La$_2$Si (lanthanum silicide) (space group I4/mcm), (211) surface plane by DFT-PBE → specific surface energy 0.77 J m-2
KLa$_2$H$_2$S$_2$ (space group R-3m), (0001) surface plane by DFT (r2SCAN) → specific surface energy 0.53 J m-2
rutile TiO2 (space group P42/mnm) by r2SCAN+rVV10 → cell volume per atom 10.3 Å3/atom; vs experimental value: volume = 10.41 Å³/atom (diffraction)
1.55 µm, 1×10¹⁵ cm⁻³ doped Al$_3$GaSb$_4$ layer by PBE phonon scattering with HSE06-matched bands in an energy-diffusion equation → electron drift velocity v$_n$ at electrical breakdown 0.467 10⁷ cm/s
Chevrel phase CaMo$_6$S$_8$, (01-12) surface plane by DFT (r2SCAN) → E$_{vac}$ − E$_F$ 5.18 eV
YCrB4-type ErAlB$_4$ by BEEF-vdW → ΔH$_f$ -0.51 eV atom⁻¹
EuAlF$_5$ (europium aluminum fluoride) (space group C2/m) by DFT (r2SCAN) (remark: the magnetic order is undecided) → net magnetization 1.00 μB per atom
Ge: germanium with 2 O added and 1 Ge removed, in charge state −2, structure f4db82 by DFT (r2SCAN) → net change in energy since the start 0.43 eV
Mg3O2(OH)2 (space group R-3m) by DFT (r2SCAN) → mass density 3.02 g/cm3, signed distance to the hull of all other phases (positive above) 15 meV atom⁻¹, cohesive energy of the solid 4.70 eV atom⁻¹
CaScSi (calcium scandium silicide) (space group Pnma) by DFT (r2SCAN) → computed E$_g$ 0.00 eV
Th$_2$COSe (space group P6$_3$mc) by r2SCAN+rVV10 → cell volume per atom 20.7 Å3/atom
ZrTeSe (space group C2/m) by r2SCAN+rVV10 → net magnetization 0.00 μB per atom